First-principles data

| Compound | Symmetry | System | Method | Remark | Average volume per atom [Å3/atom] | measured |
|---|---|---|---|---|---|---|
| B19 TiAu | No. 51 | +1.5% biaxial strain in the (001) plane | EAM (force field) | - | 18 | unstrained TiAu (Pm-3m): volume 17.23 Å³/atom (diffraction) |
| Ga3BP4 | No. 115 | - | revTPSS | - | 18 | - |
| ZrGa2Ge | No. 139 | - | LDA | - | 17 | - |
| W2TaVC4 | No. 166 | - | r2SCAN | - | 10 | - |
| Nb2Al3 | P4/m | - | optB88-vdW | - | 17 | - |
| K2Na2SnO4 | No. 12 | - | r2SCAN | - | 16 | - |
| Sc2ZrN3 | No. 71 | - | HSE06 | - | 11 | - |
| BaPtH4 | No. 71 | - | LDA | - | 13 | - |
| antiperovskite La3InN | No. 221 | - | TM | - | 27 | volume 26.96 Å³/atom (diffraction) |
| LiCuH | No. 123 | - | PBEsol | - | 9 | - |
| LaRhSi3 | No. 42 | - | r2SCAN | - | 18 | - |
| MgAu4Sn | No. 216 | - | r2SCAN+rVV10 | - | 20 | - |
| La4NiPt3Si4 | C2 | at 1.5 GPa | MACE-MPA-0 (machine-learned potential) | - | 22 | - |
| Y3As2Bi | No. 164 | - | HSE06 | - | 27 | - |
| CdI2-type TiTe2 | - | - | r2SCAN+D3(BJ) | - | 27 | volume 26.76 Å³/atom (diffraction) |
| In3Ga4NAs6 | Cm | - | PBEsol | - | 23 | - |
| Pb3CdSnS5 | No. 160 | +1% uniaxial strain along [0001] | r2SCAN+rVV10 | - | 25 | - |
| Sb2S2Se | No. 166 | - | SevenNet-0+D3(BJ) (machine-learned potential) | - | 24 | - |
| Ca5Ag | No. 123 | - | r2SCAN+SOC | - | 37 | - |
| LaScGeO5 | No. 15 | - | MACE-MPA-0 (machine-learned potential) | - | 14 | - |
| Ti2WNi | No. 225 | +0.5% uniaxial strain along [001] | EAM (force field) | - | 16 | - |
| TaPd2 | No. 63 | +1.6% biaxial strain in the (001) plane | HSE06 | doubtful | 16 | unstrained TaPd2 (Immm): volume 15.36 Å³/atom (diffraction) |
| VPdNi2Ge2 | No. 99 | at 5 GPa | r2SCAN | - | 13 | - |
| Mg2GeO4 | No. 36 | - | rigid-ion Morse (force field) | - | 10 | Mg2GeO4 (Fd-3m): volume 10.01 Å³/atom (diffraction) |
| Rb2NaTiOF5 | No. 107 | - | r2SCAN | - | 15 | - |
| FeAsTe | P21/c | -3% uniaxial strain along [010] | PET-OMat-S (machine-learned potential) | - | 18 | - |
| Ta3NbMo2C6 | No. 156 | - | LDA | - | 11 | - |
| LaAgCdAs2 | No. 156 | - | PBEsol | - | 23 | - |
| BaCuZn2 | No. 160 | - | r2SCAN+SOC | - | 23 | - |
| RbMgAuS2 | No. 67 | - | HSE06 | - | 26 | - |
| spinel CdIn2O4 | - | -2.4% biaxial strain in the (111) plane | SOGGA11 | - | 14 | unstrained CdIn2O4 (Fd-3m): volume 13.75 Å³/atom (diffraction) |
| Zr3PtS4Se2Te2 | No. 1 | - | LDA | - | 23 | - |